Crystal  Symmetry  Case  Functional  Result  measured
vacancy-ordered double perovskite Cs₂ZrBr₆  -  -  GW (G₀W₀@r2SCAN)  calculated lowest direct band-gap energy E_dir 5.209 eV  Cs2ZrBr6 (Fm-3m): optical gap = 3.76 eV (nanostructure, UV-visible absorption onset)
WMo₃Se₇Te  P3m1  under 4.5 GPa  SCAN+rVV10  calculated lowest direct band-gap energy E_dir 1.385 eV  -
Li2ScBiTe4  P2/m  -  HSE  calculated lowest direct band-gap energy E_dir 2.079 eV  -
Li₃NbS₃Te  R3m  -  HSE  calculated lowest direct band-gap energy E_dir 3.367 eV  -
α-V₂O₅  Pmmn  (100) in-plane biaxial strain of +3%, no out-of-plane cell relaxation  GGA-PBEsol  calculated lowest direct band-gap energy E_dir 2.197 eV  unstrained V2O5 (Pmmn): smallest direct gap = 2.3 eV (powder, diffuse reflectance)
lead tin telluride (PbSnTe₂)  R3m  +1.2% strain applied along the [11̄00] axis  HISS  calculated lowest direct band-gap energy E_dir 1.490 eV; total energy per atom referenced to zero strain 0.606 meV atom⁻¹; uniaxial stress (tension positive) 0.458 GPa  -
MgAl₂GeN₄  I4̄2m  +3% isotropic strain within the (100) plane  HSE  calculated lowest direct band-gap energy E_dir 4.313 eV  -
KCsMg2As2  P4mm  -  HSE  calculated lowest direct band-gap energy E_dir 1.786 eV  -